Q: What does MACE-MPA-0 (machine-learned potential) give for CsAgRuCl6 (P312)?
A: The incompressibility is 12 GPa.

Q: What does PET-OMAD-S (machine-learned potential) give for α-PbO2 (Pbcn) (-1.6% uniaxial strain along [001])?
A: The E<sub>strained</sub> − E<sub>unstrained</sub> is 1.322 meV/atom and the stress along the uniaxial loading direction (positive for tension) is -1.932 GPa.

Q: What does MACE-MPA-0+D3(BJ) (machine-learned potential) give for Al1 Cu1 S2 (R-3m)?
A: The V/N is 18.0 A^3/atom.
Measurements on Al1 Cu1 S2 (I-42d) find a volume of 18.57 Å³/atom (diffraction).

Q: What does r²SCAN give for ordered PbS<sub>0.2</sub>Se<sub>0.8</sub> (C2/m) (remark: doubtful)?
A: The CBM effective mass is 0.15 m_e.

Q: What does r²SCAN give for Be1 Mg3 S2 Te2 (R3m)?
A: The min. optical phonon freq. at Γ (imag. as negative) is 34.10 cm-1, the average electronic part of the relative permittivity is 4.849 and the polarization-averaged long-wavelength refractive index is 2.202.

Task: estimate the r2SCAN+D3(BJ)+SOC result for Na5 Np1 O6 (C2/m).
Answer: V/N 12.5 A^3/atom
Measurements on it find a volume of 13.07 Å³/atom (298 K, diffraction).

Task: estimate the mTASK result for Ba2 N2 Ni1 (I4/mmm).
Answer: net magnetic moment μ 0.40 Bohr magnetons per atom

Task: estimate the PET-OMat-S (machine-learned potential) result for Nb4 Ni3 (P6/mmm) (fixed Nb<sub>4</sub>Au<sub>3</sub> cell).
Answer: incompressibility 93 GPa

Task: estimate the HSE06 result for Bi2 Cd1 K2 Rb2 (R-3m).
Answer: computed min. direct gap 0.949 eV

Q: What does HSE06 give for Pb2SnZnTe4 (P4/mmm) (at 8 GPa)?
A: The computed energy band gap is 0.00 eV.

Q: What does MACE-MPA-0 (machine-learned potential) give for Au2 Cu2 La1 (I4/mmm) (remark: without LO-TO splitting)?
A: The highest Γ-point phonon frequency is 150 cm-1.

Task: estimate the PBEsol+D3(BJ) result for ordered In<sub>0.375</sub>Ga<sub>0.625</sub>P<sub>0.875</sub>Sb<sub>0.125</sub> (Pm) (remark: doubtful: it includes the strain energy of another functional's geometry).
Answer: enthalpy of formation -0.18 eV atom⁻¹

Q: What does r²SCAN give for Ni7 Pt3 (Amm2)?
A: The net magnetic moment μ is 0.67 Bohr magnetons per atom.

Task: estimate the PBEsol result for Ba4 O12 Ru3 Ti1 (R-3m) (at a pressure of 5 GPa) (remark: doubtful).
Answer: V/N 12.7 A^3/atom

Q: What does PBEsol give for FeB-type MnB (Pnma) (90° spin-spiral state)?
A: The maximum atom-resolved spin moment is 1.394 μB and the relative total energy (ferromagnetic start = 0) is 66.43 meV per Mn atom.

Task: estimate the HSE06 result for Cd5 Fe1 Y1 (P4/mmm) (fixed YFeIn<sub>5</sub> cell).
Answer: computed energy band gap 0.00 eV

Task: estimate the HISS result for B2 Mo2 Ta1 (P4/mbm) (biaxial ε<sub>∥</sub> = +0.8%, (001) plane).
Answer: DOS within ~0.2 eV of E<sub>F</sub> 0.360 states/eV per atom, E<sub>strained</sub> − E<sub>unstrained</sub> 3.390 meV/atom and mean in-plane normal stress in the tension-positive convention 5.593 GPa

Task: estimate the r²SCAN result for P5 Sc4 Ta1 (Immm).
Answer: a-axis length 3.707 Å, cell length b 5.226 Å, unit-cell parameter c 18.61 Å, mass per unit volume 4.750 g/cc and average distance from each atom to its closest neighbor 2.600 Å

Q: What does HSE06+D3 give for H4 Si1 (I-43m) (biaxial ε<sub>∥</sub> = -1.6%, (111) plane)?
A: The computed energy band gap is 8.18 eV.

Q: What does PBEsol+DMFT give for MoP (P-6m2) (-1% biaxial strain in the (11-20) plane)?
A: The largest persistent d-electron local moment in the paramagnet is 0.061 μB, the maximum equal-time d-shell moment is 1.712 μB and the quasiparticle mass renormalisation is 1.089.

Q: What does PBEsol give for Pd3 Se2 (Cmcm) (fixed Ni<sub>3</sub>Se<sub>2</sub> cell)?
A: The average distance from each atom to its closest neighbor is 2.376 Å and the Pd-site bond distance averaged over the first neighbor shell is 2.543 Å.

Task: estimate the SevenNet-0 (machine-learned potential) result for CoMn2VO6 (R3).
Answer: incompressibility 113 GPa

Task: estimate the MS-B86bl result for Co1 Rh1 (Pnma).
Answer: net magnetic moment μ 1.15 Bohr magnetons per atom

Q: What does HSE06 give for S2 Se1 Sn1 Ta1 Te1 (Cm)?
A: The computed energy band gap is 0.00 eV.

Task: estimate the MACE-MPA-0 (machine-learned potential) result for D03 Fe<sub>3</sub>Ge (+2% (110) biaxial strain, out-of-plane dimension fixed).
Answer: E<sub>strained</sub> − E<sub>unstrained</sub> 12.11 meV/atom and mean in-plane normal stress in the tension-positive convention 7.638 GPa

Q: What does SevenNet-l3i5 (machine-learned potential) give for Ru2NiPdSi2 (P4/mmm) (remark: without LO-TO splitting)?
A: The highest Γ-point phonon frequency is 340 cm-1.

Q: What does HSE06 give for cubic KNbO<sub>3</sub>?
A: The V/N is 12.6 A^3/atom.
Experimentally, KNbO3 (P4mm) has a volume of 12.98 Å³/atom (diffraction).

Q: What does r2SCAN+rVV10 give for Mo3MnSe8 (R-3m)?
A: The net magnetic moment μ is 0.42 Bohr magnetons per atom.

Task: estimate the PBEsol+D3(BJ) result for KLiTlP (R3m).
Answer: min. optical phonon freq. at Γ (imag. as negative) 90.23 cm-1

Q: What does PBEsol give for Au1 Ir2 Zr1 (P4/mmm)?
A: The DOS within ~0.2 eV of E<sub>F</sub> is 0.738 states/eV per atom, the Fermi velocity averaged over the Fermi surface is 3.443 10⁵ m/s, the shear modulus (VRH average) is 123.8 GPa, the polycrystalline Young's modulus (Hill) is 319.8 GPa, the elastic constant C<sub>11</sub> is 377.9 GPa and the elastic constant C<sub>12</sub> is 185.2 GPa.

Task: estimate the MACE-MPA-0 (machine-learned potential) result for PbZrTi2O7 (P21/m).
Answer: incompressibility 118 GPa

Q: What does r2SCAN+D3(BJ) give for Mo2 O8 Zr1 (C2/m)?
A: The a-axis length is 9.779 Å, the cell length b is 6.018 Å, the unit-cell parameter c is 5.444 Å, the mass per unit volume is 4.273 g/cc, the average distance from each atom to its closest neighbor is 1.790 Å and the lattice angle β of the conventional cell is 94.20 degrees.
Experimentally, Mo2 O8 Zr1 (monoclinic, C2/c) has a density of 4.771 g/cm³ (powder, X-ray density, X-ray diffraction).